Calculated properties

Within PET-OMat-S (machine-learned potential), Gd2Mo2O7 (Fd-3m) (+0.5% uniaxial strain along [001]) is found to have a volume of 13 Å³ per atom.
Within PET-MAD-S 1.6 (machine-learned potential), Cs2Ag2TiS4 (P42/mcm) is found to have a volume of 28 Å³ per atom. In experiments on it, the volume is 27.35 Å³/atom (153 K, diffraction).
Within PET-OMat-S (machine-learned potential), Ru2Pt (#164) is found to have a volume of 14 Å³ per atom.
Within GGA-PBE, GeO2 (#141) is found to have a volume of 11 Å³ per atom. Experiment gives GeO2 (P42/mnm) a volume of 9.21 Å³/atom (diffraction).
PbHfO2S (#123) was studied in optB88-vdW, where its volume equals 17 Å³ per atom.
Within GGA-PBEsol, NaCuS (#129) ((001) in-plane biaxial strain of +2%) is found to have a volume of 17 Å³ per atom.
Within PET-OMAD-S+D3(BJ) (machine-learned potential), Ba2ZrPbO6 (#123) (uniaxially strained by +3% along [001]) is found to have a volume of 15 Å³ per atom.
Within r²SCAN, ordered Mg0.25Cd0.25Zn0.5Te (#8) ((001) in-plane biaxial strain of -0.75%) is found to have a volume of 31 Å³ per atom.
SiGe (Pmm2) (-1.5% biaxial strain in the (001) plane) was studied in PET-MAD-S 1.6 (machine-learned potential), where its volume equals 21 Å³ per atom.
Mg3ZnSi4As8 (P1) was studied in GGA-PBEsol, where its volume equals 23 Å³ per atom.
Li2TiWO6 (#146) (uniaxially strained by -1.2% along [0001]) was studied in GGA-PBE, where its volume equals 10 Å³ per atom.
Within PET-OMat-S+D3(BJ) (machine-learned potential), MoSSe (#156) is found to have a volume of 19 Å³ per atom.
Within r²SCAN, CoPt2NiGe4 (#6) (uniaxially strained by -0.8% along [100]) is found to have a volume of 15 Å³ per atom.
LiBaTiH6 (#216) was studied in GGA-PBE, where its volume equals 14 Å³ per atom.
ordered LiIn0.75Ga0.25Se2 (#160) ((0001) in-plane biaxial strain of +1%) was studied in GGA-PBE, where its volume equals 27 Å³ per atom.
Sn2PF (#31) was studied in optB88-vdW, where its volume equals 26 Å³ per atom.